Simulation summary

Q: What does HSE06 give for orthorhombic CuPdS$_3$Sb in P2$_1$2$_1$2$_1$, orthorhombic?
A: The computed band gap E$_g$ is 1.34 eV.

Q: What does HSE06 give for hexagonal CoK$_6$S$_4$ in P6$_3$mc, hexagonal?
A: The computed band gap E$_g$ is 2.84 eV.

Task: estimate the HSE06 result for monoclinic FMoO$_4$Tm in P2$_1$/c, monoclinic (remark: 4f levels left out).
Answer: computed band gap E$_g$ 5.22 eV

Q: What does G0W0 with spin-orbit coupling give for monoclinic CaN$_3$W in C2/m, monoclinic?
A: The computed band gap E$_g$ is 1.44 eV.

Q: What does HSE06 give for orthorhombic CdO$_6$Ta$_2$ in Pbcn, orthorhombic?
A: The computed band gap E$_g$ is 4.27 eV.

Task: estimate the r²SCAN+rVV10 result for trigonal O$_2$SeTb$_2$ in P$\bar{3}$m1, trigonal (remark: 4f levels left out).
Answer: computed band gap E$_g$ 2.47 eV

Q: What does r2SCAN give for triclinic AgGaS$_5$Zn$_3$ in P1, triclinic?
A: The computed band gap E$_g$ is 2.17 eV.

Q: What does r²SCAN+rVV10 give for tetragonal Al$_3$Os$_2$ in I4/mmm, tetragonal?
A: The computed band gap E$_g$ is 0.00 eV.

Q: What does HSE06 give for KAg3TeSe in P-1?
A: The computed band gap E$_g$ is 0.75 eV.

Task: estimate the HSE06 result for stannite-type CuGaS$_4$Zn$_2$.
Answer: computed band gap E$_g$ 2.69 eV

Q: What does DD-RSH-CAM with spin-orbit coupling give for monoclinic AlCdSSb in Cc, monoclinic?
A: The computed band gap E$_g$ is 1.75 eV.

Task: estimate the DD-RSH-CAM with spin-orbit coupling result for defect chalcopyrite Ga$_2$Te$_4$Zn.
Answer: computed band gap E$_g$ 1.79 eV
Experimentally, it has a band gap of 1.35 eV (defect chalcopyrite, 298 K, structure uncertain).

Task: estimate the HSE06 result for orthorhombic Mg$_2$O$_3$Zn in Immm, orthorhombic.
Answer: computed band gap E$_g$ 4.76 eV

Q: What does DD-RSH-CAM with spin-orbit coupling give for Ga7BN8 in Cm?
A: The computed band gap E$_g$ is 3.81 eV.

Task: estimate the r2SCAN result for hexagonal Al$_3$CaCu$_2$ in P6/mmm, hexagonal.
Answer: computed band gap E$_g$ 0.00 eV

Task: estimate the HSE06 result for orthorhombic Ge$_2$LiN$_3$ in Cmc2$_1$, orthorhombic.
Answer: computed band gap E$_g$ 4.43 eV
Measurements on it find an optical gap of 3.9 eV (at room temperature, by diffuse reflectance, on a powder).

Q: What does r²SCAN+rVV10 give for HfBeBi in Cmcm?
A: The computed band gap E$_g$ is 0.00 eV.

Task: estimate the HSE06 result for monoclinic Ag$_2$CdSSe$_3$Sn in Pc, monoclinic.
Answer: computed band gap E$_g$ 1.20 eV

Task: estimate the HSE06 result for orthorhombic InSbTe in Pnma, orthorhombic.
Answer: computed band gap E$_g$ 1.02 eV

Task: estimate the HSE06 with spin-orbit coupling result for monoclinic Ge$_2$STe in P2$_1$/m, monoclinic.
Answer: computed band gap E$_g$ 0.85 eV

Task: estimate the G0W0 with spin-orbit coupling result for Ta2Sb4O11 in P-1.
Answer: computed band gap E$_g$ 4.35 eV

Task: estimate the DD-RSH-CAM with spin-orbit coupling result for chalcopyrite MgSnAs2 in I-42d.
Answer: computed band gap E$_g$ 1.39 eV

Task: estimate the HSE06 result for cubic MgO$_6$Pb$_2$W in Fm$\bar{3}$m, cubic.
Answer: computed band gap E$_g$ 3.52 eV

Task: estimate the HSE06 result for TlGaTe2 in I4/mcm.
Answer: computed band gap E$_g$ 0.90 eV
In the lab, it shows a band gap of 1.2 eV (indirect).

Q: What does r2SCAN give for rhombohedral CuO$_2$Ti$_4$ in R$\bar{3}$m, rhombohedral?
A: The computed band gap E$_g$ is 0.00 eV.

Q: What does HSE06 give for tetragonal BeSe$_2$Zn in I$\bar{4}$2d, tetragonal?
A: The computed band gap E$_g$ is 3.61 eV.

Task: estimate the PBEsol result for tetragonal Mg$_3$Sc$_4$Zn in P4/mmm, tetragonal.
Answer: computed band gap E$_g$ 0.00 eV

Q: What does HSE06 give for cubic Ba$_6$O$_8$Zr in Fm$\bar{3}$m, cubic?
A: The computed band gap E$_g$ is 4.00 eV.

Q: What does r²SCAN+U give for CdNiF6 in R-3?
A: The computed band gap E$_g$ is 2.42 eV.

Task: estimate the HSE06 result for tetragonal AlInTe$_4$Zn in I$\bar{4}$, tetragonal.
Answer: computed band gap E$_g$ 1.97 eV

Q: What does r²SCANh give for monoclinic BaO$_{10}$W$_3$ in P2$_1$/c, monoclinic?
A: The computed band gap E$_g$ is 4.10 eV.

Task: estimate the HSE06+D3 result for orthorhombic BrF$_3$Ge in Cmc2$_1$, orthorhombic.
Answer: computed band gap E$_g$ 5.56 eV